{"compound": "TaNbP2", "space_group": "Imm2", "method": "GGA-PBE", "cell volume per atom [Å³ per atom]": 16}
{"compound": "Zr2CAl MAX phase", "space_group": "P63/mmc", "method": "SevenNet-0 (machine-learned potential)", "cell volume per atom [Å³ per atom]": 18}
{"compound": "Pd2InAl3", "space_group": "Fmm2", "system": "biaxially strained by +1% in the (100) plane", "method": "GGA-PBEsol", "cell volume per atom [Å³ per atom]": 17}
{"compound": "CaAl2SnO6", "space_group": "R-3", "system": "under an applied pressure of 3 GPa", "method": "PET-OMat-S (machine-learned potential)", "cell volume per atom [Å³ per atom]": 12}
{"compound": "L10 FePd", "space_group": "P4/mmm", "system": "spins antiparallel between neighbouring (001) planes", "method": "GGA-PBEsol", "cell volume per atom [Å³ per atom]": 13}
{"compound": "B2 ScCu", "space_group": "Pm-3m", "method": "GGA-PBEsol", "cell volume per atom [Å³ per atom]": 17, "observed": "volume = 17.26 Å³/atom (diffraction)"}
{"compound": "RhCu3", "space_group": "R-3m", "method": "GGA-PBE", "cell volume per atom [Å³ per atom]": 13}
{"compound": "W4GaAlC2", "space_group": "P-6m2", "system": "+1% uniaxial deformation along [0001]", "method": "GGA-PBE", "cell volume per atom [Å³ per atom]": 13}
{"compound": "BaPCl", "space_group": "Cc", "system": "biaxially strained by -2% in the (001) plane", "method": "r²SCAN", "cell volume per atom [Å³ per atom]": 30}
{"compound": "Co3NiGeSi3", "space_group": "Pm", "method": "SevenNet-l3i5 (machine-learned potential)", "remark": "doubtful: it relaxed to a cell whose proportions differ from the given one's by over 8%", "cell volume per atom [Å³ per atom]": 12}
{"compound": "Mg2GeSnN4", "space_group": "Pc", "system": "biaxially strained by +2% in the (001) plane", "method": "PBE+D3(BJ)", "cell volume per atom [Å³ per atom]": 13}
{"compound": "B5AlN6", "space_group": "P3m1", "method": "GGA-PBEsol", "cell volume per atom [Å³ per atom]": 7}